{"formula": "LaIn3", "sg": "Pm-3m", "xc": "PBE+D3", "bulk modulus [GPa]": 53}
{"formula": "LiNiP2O7", "sg": "C2", "case": "-1.6% biaxial strain in the (100) plane", "xc": "SevenNet-0 (machine-learned potential)", "strain-induced change in total energy [meV/atom]": 2.205, "⟨σ∥⟩ (tension positive) [GPa]": -2.038}
{"formula": "InB3As4", "sg": "P-43m", "xc": "PET-MAD-S 1.6 (machine-learned potential)", "ΔHf [eV/atom]": 0.17}
{"formula": "Ti2SiGe", "sg": "Pmmm", "case": "-0.5% biaxial strain in the (001) plane", "xc": "LDA", "cell volume per atom [A^3/atom]": 14.5}
{"formula": "Au6InSn", "sg": "P4/mmm", "xc": "LDA", "remark": "doubtful: it includes the strain energy of another functional's geometry", "ΔHf [eV/atom]": -0.05}
{"formula": "SnSiO4", "sg": "P2", "xc": "WC", "computed minimum direct band gap [eV]": 2.172}
{"formula": "delta-titanium nitride", "xc": "LAK", "DOS within ~0.2 eV of EF [states/eV per atom]": 0.425, "average band velocity magnitude at EF [10⁵ m/s]": 7.102}
{"formula": "Sc2InAlO6", "sg": "R3", "xc": "SevenNet-0 (machine-learned potential)", "G_Hill [GPa]": 73.03, "Young's modulus E in the Hill approximation [GPa]": 192.1, "stiffness matrix element C11 [GPa]": 295.8, "stiffness matrix element C12 [GPa]": 148.5, "stiffness matrix element C13 [GPa]": 111.1, "stiffness matrix element C33 [GPa]": 240.9}
{"formula": "Hg2Mg4Se3Te3", "sg": "P3m1", "xc": "r²SCAN+D3(BJ)", "stiffness matrix element C44 [GPa]": 11.58, "Poisson's ratio (Voigt–Reuss–Hill average)": 0.366, "polycrystalline longitudinal elastic wave velocity vl [km s⁻¹]": 3.475, "transverse sound velocity vt of the polycrystalline aggregate [km s⁻¹]": 1.596, "ΘD (elastic) [K]": 172.0}
{"formula": "thallium bismuth selenide", "sg": "R-3m", "case": "at 1.5 GPa", "xc": "r²SCAN", "hole conductivity effective mass (directional harmonic mean) [m₀]": 0.129, "temperature of fusion (T_fus) [K]": 1132, "experimental value": "TlBiSe2 (R-3m) at ambient pressure: melting point 993 K"}
{"formula": "InGa2AlO6", "sg": "R3", "case": "R3 order with 50% unlike pairs", "xc": "r²SCAN", "remark": "doubtful: it includes the strain energy of another functional's geometry", "total energy with respect to the R3 configuration with 54% unlike-atom pairs [meV/atom]": 12.87}
{"formula": "YLaSi2O7", "sg": "C2", "xc": "GGA-PBE", "ΘD (elastic) [K]": 454.4}
{"formula": "MgCdSn8Se10", "sg": "P3m1", "xc": "MACE-MPA-0 (machine-learned potential)", "remark": "without LO-TO splitting", "highest optical phonon frequency at Γ [1/cm]": 240}
{"formula": "SnGeSi2O8", "sg": "Imm2", "case": "+1% uniaxial strain along [010]", "xc": "r²SCAN", "electron effective mass m* [m₀]": 0.33}
{"formula": "lithiophilite (lithium manganese phosphate)", "case": "+3% uniaxial strain along [001]", "xc": "r²SCAN", "remark": "not the ground state", "highest spin moment of any atom [μ_B]": 4.577, "experimental value": "unstrained LiMnPO4 (olivine, Pnma): ordered moment 5.2 μB (for Mn, neutron diffraction)"}
{"formula": "AlTaO4", "sg": "P2/c", "xc": "GGA-PBE", "ΔE (vs. P-4m2 phase) [meV/atom]": -204.5}
{"formula": "barium chloride", "sg": "Pnma", "case": "on the lattice of BaBr2", "xc": "r²SCAN", "remark": "without LO-TO splitting", "highest optical phonon frequency at Γ [1/cm]": 175}
{"formula": "In3Al4P3As4", "sg": "R3m", "xc": "GGA-PBE", "computed Eg [eV]": 0.86}
{"formula": "aluminum nitride", "case": "two-dimensional crystal, -1.6% biaxial strain in its plane", "xc": "PET-OMat-S (machine-learned potential)", "strain-induced change in total energy [meV/atom]": 14.42, "average in-plane stress σ2D (+ tensile, − compressive) [N/m]": -3.554}
{"formula": "B1 cesium fluoride", "xc": "LDA", "cell volume per atom [A^3/atom]": 24.6, "experimental value": "volume 27.11 Å³/atom (diffraction)"}
{"formula": "Pb3ZrTi2O9", "sg": "Pmm2", "case": "+2% biaxial strain in the (001) plane, other dimensions held", "xc": "r²SCAN", "remark": "doubtful", "hole conductivity effective mass (directional harmonic mean) [m₀]": 0.601}
{"formula": "Cd2HgS2Se", "sg": "P3m1", "xc": "PET-OMat-S (machine-learned potential)", "bulk modulus [GPa]": 49}
{"formula": "LiCl", "sg": "P63mc", "case": "+4.5% shear strain between [0001] and [11-20]", "xc": "GW (G0W0@PBE)", "computed Eg [eV]": 8.87, "experimental value": "unstrained LiCl (phase not stated): band gap 9.4 eV (minimum gap)"}
{"formula": "Au4Pb2P3Sb", "sg": "Cm", "case": "+2% uniaxial strain along [100]", "xc": "GGA-PBEsol", "length of lattice vector a [Å]": 11.84, "unit-cell parameter b [Å]": 3.360, "unit-cell parameter c [Å]": 11.54, "density ρ [g/cc]": 10.26, "average nearest-neighbor distance ⟨dNN⟩ [Å]": 2.441, "minimum distance from Au to its nearest neighbors [Å]": 2.296}
{"formula": "Mo2Se3Te", "sg": "P3m1", "case": "-0.5% biaxial strain in the (0001) plane", "xc": "PBE+D3(BJ)", "remark": "without LO-TO splitting", "highest optical phonon frequency at Γ [1/cm]": 344}
{"formula": "In3PSb2", "sg": "I-4m2", "xc": "PET-MAD-S 1.6 (machine-learned potential)", "G_Hill [GPa]": 23.46, "Young's modulus E in the Hill approximation [GPa]": 60.70, "stiffness matrix element C11 [GPa]": 85.46, "stiffness matrix element C12 [GPa]": 22.85, "stiffness matrix element C13 [GPa]": 38.86, "stiffness matrix element C33 [GPa]": 69.24}
{"formula": "InGaNSb", "sg": "P3m1", "xc": "GGA-PBE", "remark": "without LO-TO splitting", "highest optical phonon frequency at Γ [1/cm]": 505}
{"formula": "Li2TaNbO6", "sg": "R-3", "case": "at 8 GPa", "xc": "GGA-PBEsol", "remark": "doubtful: the k-points may have missed a band edge, or a crossing of bands", "hole conductivity effective mass (directional harmonic mean) [m₀]": 0.807}
{"formula": "alpha-silicon nitride", "xc": "GGA-PBEsol", "ΔHf [eV/atom]": -1.26, "experimental value": "formation enthalpy -828.7 kJ/mol, or -1.227 eV/atom (powder, 298.15 K, fluorine combustion calorimetry)"}
{"formula": "Hf3ZrO8", "sg": "P-1", "xc": "GGA-PBE", "density ρ [g/cc]": 9.238, "average nearest-neighbor distance ⟨dNN⟩ [Å]": 2.063, "length of lattice vector a [Å]": 6.356, "unit-cell parameter b [Å]": 6.358, "unit-cell parameter c [Å]": 7.195}
{"formula": "TlGaAlP3", "sg": "Imm2", "xc": "MACE-MPA-0 (machine-learned potential)", "cell volume per atom [A^3/atom]": 22.9}
{"formula": "Pt2GaBi", "sg": "Pmmn", "xc": "GGA-PBE", "computed Eg [eV]": 0.00}